First-principles data

Crystal & Symmetry & System & Method & Remark & Result & measured \\
\hline
Cl4H2Mg3 & I4/mmm, no. 139 & neutral Mg vacancy defect (VMg) (4-fold site), cell size N_atoms = 36 & WC & - & net spin moment of the cell 1.941 μB; largest spin moment on one atom 0.146 μB & - \\
ordered Mg0.25Cd0.75O(010) slab & Cm, no. 8 & 5.3 Å thick film & LDA & - & ionization potential 6.03 eV & - \\
C15 Pt2Sr & - & - & AM05 & - & density of states within about 0.4 eV of the Fermi level 0.566 states/eV per atom & - \\
ordered InP0.5As0.5(11-20) slab & P3m1, no. 156 & 4.2 Å thick film & BLYP & doubtful: it includes the strain energy of another functional's geometry & surface energy 0.25 J/m² & - \\
GaMgO4Sc & R3m, no. 160 & neutral O vacancy defect (VO) (next to 1 Ga and 3 Sc), 28-atom cell, μ_i = μ_i(pure element) & PBEsol & - & defect formation energy 4.90 eV & - \\
ZrTe2 & P-3m1 & sheet, 5 layers & PBE+D3(BJ) & - & work function 4.86 eV & - \\
Hg5S2Se2Te & Imm2 & (100) surface, 6.5 Å film & PBEsol & - & electron affinity 4.64 eV & - \\
ScSbTe3 & - & sheet & PBEsol & doubtful & electron affinity 3.47 eV & - \\
ClNZn2(100) slab & Pna21, no. 33 & 9.1 Å thick film & PBEsol & - & calculated band gap 1.85 eV & bulk ClNZn2 (Pna21): band gap = 3.21 eV \\
HfTiN2 & P-6m2 & W substituting for Ti, 1 in 9 & optB88-vdW & doubtful: it includes the strain energy of another functional's geometry & substitution energy 2.98 eV & - \\
indium(III) nitride & - & (11-20)-oriented film, about 7 Å thick, with gallium in place of the outermost indium & PBE0@PBE & - & calculated smallest direct gap 2.444 eV & - \\
ordered Mg0.8Zn0.2O(001) slab & Immm, no. 71 & 14.8 Å thick film & rigid-ion Morse (force field) & - & surface energy 2.04 J/m² & - \\
ordered Ga0.5Al0.5P0.75As0.25(010) slab & Cm, no. 8 & 3.9 Å thick film & PBE & - & surface energy 0.60 J/m² & - \\
IrScSi3 & I4mm, no. 107 & - & MACE-MPA-0 (machine-learned potential) & - & volume 16.2 Å³ per atom & - \\
Ag2GaTe4V & I-4, no. 82 & neutral Ag vacancy defect (Va_Ag) (site 2 of 2), cell size N_atoms = 32 & LDA & - & mean outward shift of the defect site's first shell of neighbours -0.206 Å; largest shift of a host atom 0.222 Å & - \\
ThCr2Si2-type As2BaRh2 & - & substitutional Cs on the Ba site (CsBa), on 1 of 5 sublattice sites & PBEsol & - & density of states within about 0.4 eV of the Fermi level 0.613 states/eV per atom & - \\